{"compound": "Ba5Te3SSe", "space_group": "Cm", "method": "SevenNet-0 (machine-learned potential)", "volume [A^3/atom]": 39.9}
{"compound": "bismuthinite (Bi₂S₃)", "system": "-1.6% uniaxial strain along [001]", "method": "rVV10", "volume [A^3/atom]": 25.8, "expt.": "unstrained Bi2S3 (Pnma): volume = 25.11 Å³/atom (diffraction)"}
{"compound": "intermetallic Nb₂VCu₂", "space_group": "Fmmm, No. 69", "method": "HSE06", "volume [A^3/atom]": 14.6}
{"compound": "scandium indium nitride ScIn₂N₃", "space_group": "P3m1, No. 156", "system": "+1% biaxial strain in the (0001) plane", "method": "PET-MAD-S 1.6 (machine-learned potential)", "volume [A^3/atom]": 15.5}
{"compound": "NaGeSb", "space_group": "P3m1, No. 156", "method": "PBEsol", "volume [A^3/atom]": 27.3}
{"compound": "tantalum gallium antimonide Ta₆GaSb", "space_group": "Pm3̄, No. 200", "method": "LDA", "volume [A^3/atom]": 17.2}
{"compound": "CsZnAs", "space_group": "P-6m2", "method": "PET-OMat-S+D3(BJ) (machine-learned potential)", "volume [A^3/atom]": 30.5}
{"compound": "zinc bismuth zirconium oxide ZnBi₂ZrO₆", "space_group": "R3, No. 146", "method": "r2SCAN+D3(BJ)-ATM", "volume [A^3/atom]": 13.6}
{"compound": "intermetallic Sc₆In₄GaSn", "space_group": "I4/mmm, No. 139", "method": "PET-MAD-S 1.6 (machine-learned potential)", "volume [A^3/atom]": 21.6}
{"compound": "Ru2Ti3Al", "space_group": "Amm2", "method": "PBEsol", "remark": "doubtful: it relaxed to a cell whose proportions differ from the given one's by over 8%", "volume [A^3/atom]": 14.7}
{"compound": "InBaGeH", "space_group": "P3m1, No. 156", "method": "HSE06", "volume [A^3/atom]": 23.9}
{"compound": "low-cristobalite AlPO₄", "method": "GAM", "volume [A^3/atom]": 15.2, "expt.": "AlPO4 (P3121): volume = 12.89 Å³/atom (diffraction)"}